DFT results

PBE predicts that TiSiO4 [F-43m] has a V/N of 20.9 Å3/atom. PBE gives Hg2STe [P4/mmm] (remark: doubtful: it includes the strain energy of another functional's geometry) an E_form of 0.10 eV atom⁻¹. r2SCAN gives Ba3ZrTi2O9 [Pmm2] an a-axis lattice constant of 4.077 Å, a unit-cell edge length b of 12.10 Å, a unit-cell parameter c of 4.159 Å, a volumetric mass density of 6.012 g/cm³, an average nearest-neighbor distance of 2.124 Å and a shortest O–neighbor distance in the first coordination shell of 1.830 Å. PET-OMat-S (machine-learned potential) gives Fe2Co3Pt [Cmmm] (-0.8% biaxial strain in the (100) plane) a V/N of 12.1 Å3/atom. PET-OMat-S (machine-learned potential) predicts that CsCl-type MgSc has a V/N of 23.3 Å3/atom. PBEsol gives NbTaMo2 [Fm-3m] an E_form of -0.16 eV atom⁻¹. When unstrained MoSi2 (I4/mmm) is measured, the highest zone-centre phonon is 440 cm⁻¹ (Raman scattering). PW91 predicts that beta-MoSi2 [P6222] (+3.6% biaxial strain in the (0001) plane) (remark: without LO-TO splitting) has a highest-frequency Γ mode without LO–TO splitting of 407 cm⁻¹. r2SCAN predicts that cubic Laves phase CaPt2 has a V/N of 18.7 Å3/atom. Experiment gives unstrained CuF2 (P21/c) a volume of 11.57 Å³/atom (diffraction). r²SCAN+D3(BJ) gives copper difluoride [Pbca] (-0.5% uniaxial strain along [100]) a V/N of 10.8 Å3/atom. PBE predicts that Pb2ScBiO6 [P4/mmm] has a V/N of 14.8 Å3/atom. PBEsol gives Ti3TaAl8 [Imm2] (+1% biaxial strain in the (010) plane) a distance from Ta to its farthest first-shell neighbor of 3.059 Å and a strain perpendicular to the (010) plane of -0.683 %. PBE predicts that Ta3Co2NiSi3 [P3m1] has a V/N of 15.2 Å3/atom.